Simulation summary

At the DFT (PBEsol) level, Na6S5O (space group P3) (+2% uniaxial deformation along [1-100], cell otherwise fixed) shows an energy relative to the unstrained cell of 1.286 meV/atom and a uniaxial stress, positive in tension of 0.967 GPa. According to GFN1-xTB (tight binding), Ga2PAs (space group P-4m2) (on the lattice of In2PAs) has an elastic constant C44 of 27.84 GPa, a Poisson's ratio (Hill average) of 0.148, a longitudinal speed of sound in a polycrystal of 4.058 km/s, a transverse speed of sound in a polycrystal of 2.608 km/s and an elastic Debye temperature of 283.4 K. According to r2SCAN meta-GGA, a two-dimensional crystal of SbTe2 has a density of states within about 0.2 eV of the Fermi level of 0.614 states/eV per atom. At the DFT (PBEsol) level, Mg3Pb3S5Se (space group P3m1) shows a hole mass (harmonic mean over directions) of 0.304 m_e. At the DFT (PBEsol) level, CaNi2Ge2 (space group I4/mmm) shows a density of 6.241 g/cm³, a mean distance to the nearest neighbour of 2.494 Å, a lattice constant a of 4.035 Å, a lattice constant c of 9.895 Å and a mean distance from the Ge site to its 5 nearest neighbours of 2.387 Å. At the DFT-LDA level, CsCl (cesium chloride) (space group Pm-3m) shows a volume of 31.4 Å³ per atom. Experiment gives it a volume of 35.04 Å³/atom (diffraction). At the r2SCAN meta-GGA level, Ti4CN3 (space group Pm-3m) (at a pressure of 5 GPa) shows a density of states within about 0.2 eV of the Fermi level of 0.359 states/eV per atom. At the DFT (PBE) level, Y2ScNbO7 (space group Cm) ((010) biaxial strain, ε = +2.4%) shows a longest distance from O to its first shell of neighbours of 2.391 Å and a strain normal to the (010) plane of -3.005 %.